Simulation summary

| Formula | Space group | System | Theory | Mean atomic volume [A^3/atom] | observed |
|---|---|---|---|---|---|
| ordered La$_{2}$Se$_{2.5}$S$_{0.5}$ | Pm | - | PET-MAD-S 1.6 (machine-learned potential) | 30.0 | - |
| CdIn4P4Se | R3m | - | DFT (PBEsol) | 25.9 | - |
| intermetallic Pd$_{2}$CuSn$_{4}$ | R$\bar{3}$m | at 2 GPa | HISS | 20.1 | - |
| CsCdTlCl6 | P312 | +0.75% biaxial strain in the (0001) plane | MACE-MPA-0 (machine-learned potential) | 37.4 | - |
| Ti2MoZr6N3 | C2/m | -1% uniaxial strain along [010] | PET-MAD-S 1.6 (machine-learned potential) | 16.8 | - |
| intermetallic Co$_{2}$MnIn | Fm$\bar{3}$m | - | DFT-LDA | 12.3 | - |
| intermetallic Ti$_{6}$Nb$_{2}$Pd$_{3}$Pt | I4mm | - | GAM | 16.6 | - |
| copper silicide (Cu$_{2}$Si) | Immm | - | DFT-LDA | 11.6 | - |
| GaAl$_{2}$As$_{2}$Sb | Imm2 | +2.4% biaxial strain parallel to (010) | r2SCAN meta-GGA | 25.7 | - |
| ordered Mg$_{0.5}$Hg$_{0.5}$Se | Pmn2$_{1}$ | - | B3PW91 | 26.0 | - |
| ordered Ga$_{0.75}$Al$_{0.25}$As | P$\bar{4}$m2 | - | r2SCAN+D4 | 22.5 | - |
| NaCdPO$_{4}$ | I$\bar{4}$ | - | r2SCAN meta-GGA | 15.4 | NaCdPO4 (Pna21): volume 12.71 Å³/atom (diffraction) |
| Ca$_{2}$Cu$_{2}$Ge$_{2}$C | C2/m | - | r2SCAN meta-GGA | 17.5 | - |
| NbWMo4 | Cmm2 | - | r2SCAN meta-GGA | 16.0 | - |
| barium silver hafnium selenide (BaAg$_{2}$HfSe$_{4}$) | I222 | - | DFT (PBEsol) | 26.9 | - |
| magnesium silver tin selenide (MgAg$_{2}$SnSe$_{4}$) | P$\bar{4}$2m | - | SevenNet-l3i5 (machine-learned potential) | 28.4 | - |